{"formula": "hexagonal RhAl₃", "sg": "P6₃/mmc", "xc": "TPSS", "density of states within about 0.2 eV of the Fermi level [states/eV per atom]": 0.216}
{"formula": "rhombohedral Cd₂SeTe", "sg": "R3m", "xc": "DFT-r2SCAN", "formation energy [eV/atom]": -0.64}
{"formula": "tetragonal LiGaSnS₄", "sg": "I4̄", "xc": "RS-DDH", "computed smallest direct gap [eV]": 3.751}
{"formula": "cubic MoSi", "sg": "Pm3̄m", "xc": "DFT (LDA)", "remark": "without LO-TO splitting", "highest zone-center phonon [cm-1]": 291}
{"formula": "pyrite-type SiO₂", "sg": "Pa3̄", "xc": "MACE-MPA-0 (machine-learned potential)", "remark": "without LO-TO splitting", "highest zone-center phonon [cm-1]": 799, "expt.": "SiO2 (P42/mnm): highest zone-centre phonon = 966.2 cm⁻¹ (Raman)"}
{"formula": "In3AlN4", "sg": "R3m", "xc": "HISS", "volume [Å³/atom]": 13.9}
{"formula": "orthorhombic Y₃Ag₂", "sg": "Cmmm", "xc": "DFT-PBEsol", "remark": "without LO-TO splitting", "highest zone-center phonon [cm-1]": 161}
{"formula": "orthorhombic La₄CuIn₃", "sg": "Pmm2", "case": "uniaxial strain ε = +1% along [010]", "xc": "vdW-DF2", "volume [Å³/atom]": 33.7}